First-principles data

LDA run on SnNiAuAg in #156, at 10 GPa finished: mean atomic volume = 15.6 Å³/atom
MS0 run on Ti3WHfC5 in #160, at 2 GPa finished: mean atomic volume = 10.5 Å³/atom
SevenNet-0 (machine-learned potential) run on Al5Cu3 in #12, at 4 GPa finished: mean atomic volume = 13.7 Å³/atom
WC run on Au6In2Ag in C2/m finished: mean atomic volume = 18.4 Å³/atom
HSE06+D3 run on SiSe2 in P-3m1, +2.25% biaxial strain in the (0001) plane finished: mean atomic volume = 22.3 Å³/atom [experimental value: unstrained SiSe2 (Ibam): volume = 28.28 Å³/atom (diffraction)]
r2SCAN run on LaErCu2Si2 in P-3m1 finished: mean atomic volume = 19.7 Å³/atom
r2SCAN run on RhTi7 in Fm-3m finished: mean atomic volume = 16.6 Å³/atom
PET-OMat-S (machine-learned potential) run on Co2NiHf3 in #164 finished: mean atomic volume = 15.7 Å³/atom
SCAN+rVV10 run on ZrSc2As3 in #139 finished: mean atomic volume = 20.2 Å³/atom
r2SCAN run on Mg2ZrPbO6 in R3, +3% biaxial strain in the (0001) plane finished: mean atomic volume = 12.2 Å³/atom
PBEsol run on Cd5HgS2Te4 in #156 finished: mean atomic volume = 31.0 Å³/atom
PET-OMat-S (machine-learned potential) run on In3Cu4Ni4Pd in #156, at 9 GPa finished: mean atomic volume = 13.2 Å³/atom